Computed values

Task: estimate the DD-PBE0 result for ZnGa<sub>4</sub>P<sub>4</sub>S (R3m) (on the lattice of CdGa4P4S).
Answer: calculated min. direct gap 1.991 eV

Q: What does HSE06 hybrid DFT give for ilmenite-type ZnTiO3 (R-3)?
A: The calculated min. direct gap is 4.888 eV.
Measurements on it find a band gap of 3.1 eV.

Q: What does HSE06 hybrid DFT give for Sc<sub>2</sub>Se<sub>2</sub>Te (Immm) (+1.5% biaxial strain in the (100) plane)?
A: The calculated min. direct gap is 2.095 eV.

Q: What does HSE06 hybrid DFT give for AsNO (P3<sub>2</sub>)?
A: The calculated min. direct gap is 4.129 eV.

Task: estimate the SCAN+rVV10 result for Ca<sub>4</sub>PbTe<sub>5</sub> (I4/mmm).
Answer: calculated min. direct gap 1.372 eV

Task: estimate the r2SCANh result for ordered In<sub>0.2</sub>Al<sub>0.8</sub>Sb (Imm2) (-1.5% biaxial strain in the (001) plane).
Answer: calculated min. direct gap 1.886 eV

Task: estimate the r2SCAN+D4+SOC result for InGaSeTe (P3m1) (-1.5% biaxial strain in the (0001) plane).
Answer: calculated min. direct gap 0.368 eV

Q: What does HSE06 hybrid DFT give for cubic CaF<sub>2</sub> (-1.5% uniaxial strain along [111])?
A: The calculated min. direct gap is 9.699 eV.
As measured, unstrained CaF2 (Fm-3m) has a smallest direct gap of 12.1 eV (far-UV reflectance).

Q: What does HSE06 hybrid DFT give for Ca<sub>4</sub>As<sub>2</sub>HI (R-3m)?
A: The calculated min. direct gap is 2.532 eV.

Task: estimate the GGA-PBEsol result for Ga2BP3 (Cmc21) (+1.5% uniaxial strain along [010], other dimensions held).
Answer: calculated min. direct gap 1.233 eV

Q: What does AM05 give for CaNa2SiSTe3 (Cm)?
A: The calculated min. direct gap is 1.072 eV.

Q: What does GLLB-SC give for NO2 (Im-3)?
A: The calculated min. direct gap is 4.700 eV.

Task: estimate the HSE06 hybrid DFT result for Y<sub>5</sub>AlN<sub>6</sub> (Cmmm).
Answer: calculated min. direct gap 1.488 eV

Q: What does CAM-B3LYP give for Ba2NaAuO4 (P4/mmm)?
A: The calculated min. direct gap is 6.136 eV, the isotropic shear modulus μ (Hill approximation) is 46.50 GPa, the VRH-averaged elastic modulus E is 117.8 GPa, the VRH Poisson's ratio is 0.267, the longitudinal sound velocity v<sub>l</sub> (polycrystalline) is 4.616 km/s and the transverse elastic wave velocity in the polycrystal is 2.604 km/s.

Task: estimate the r2SCAN+D3(BJ)-ATM result for B1 CaO (+1.6% biaxial strain in the (111) plane).
Answer: calculated min. direct gap 4.535 eV
As measured, unstrained CaO (Fm-3m) has a smallest direct gap of 7.08 eV (assigned to Γ though others put the least direct gap at X, at an unstated temperature).

Q: What does HLE17 give for IrPS (P2<sub>1</sub>3)?
A: The calculated min. direct gap is 2.393 eV.